Zn4PTe2I (I-4); r²SCAN; least direct gap in r2SCAN, from whose bands the model starts: 2.03 eV
SbNTeO7 (C2), element: O; r²SCAN; mean screening shift of O 1s: 1.62 eV
NbSeS (Cm); r²SCAN; share of sunlight that a flat surface absorbs: 58 %; transmittance of daylight through a film 200 nm thick: 0.0 %
ZnIn4SeS4 (R3m); r²SCAN+rVV10, averaged at 300 K; mean hole mass: 0.67 mₑ
Pd3Ti2Te4 (Cm); GGA-PBEsol; density: 7.11 g/cm³
BeGeN2 (Cmmm); HSE; calculated band gap: 4.24 eV [lab value: BeGeN2 (Pmc21): band gap = 4.9 eV (powder, diffuse reflectance)]
SnGeSe2 (Pmc21); r²SCAN+rVV10; density: 5.73 g/cm³; energy above competing phases: 21 meV/atom; cohesive energy: 3.57 eV/atom
Tl5Te2Br (I4/mcm); r²SCAN; volume: 34.2 Å³/atom
monoclinic K2TeBr6; DD-r²SCANH with spin-orbit coupling; calculated band gap: 3.38 eV [lab value: optical gap = 2.17 eV (optical)]
K3GeClF6 (P4/mbm); r²SCAN; formation energy: -2.84 eV/atom
Hg6(PF6)Te4F3 (I4/m); r²SCAN with independent particles and HSE06's gap, where absorption reaches 1 per μm (remark: 0.40 eV above the gap); photon energy at which absorption reaches 1 per μm: 3.51 eV
Zr2Se (Pnnm); r²SCAN; mean ε2 of the transitions between bands from 800 to 2500 nm: 35.4; mean absorption of a small sphere in water from 700 to 1350 nm: 4.9 μm² per μm³; mean absorption of a small sphere in water from 400 to 700 nm: 14.7 μm² per μm³
Mg4Al4Si3 (Immm); GGA-PBEsol; volume: 18.0 Å³/atom
Ba2Pb(BO3)2 (C2/m); r²SCAN; density: 6.07 g/cm³; energy above competing phases: 26 meV/atom; cohesive energy: 5.94 eV/atom
CuHg4Se5 (I-4m2); r²SCAN+rVV10; plasmonic quality −ε1/ε2 at 633 nm: 0.00
AcB6 (Pm-3m); phonons alone in PBEsol, at 300 K; mean free path of electrons at 300 K: 35.6 nm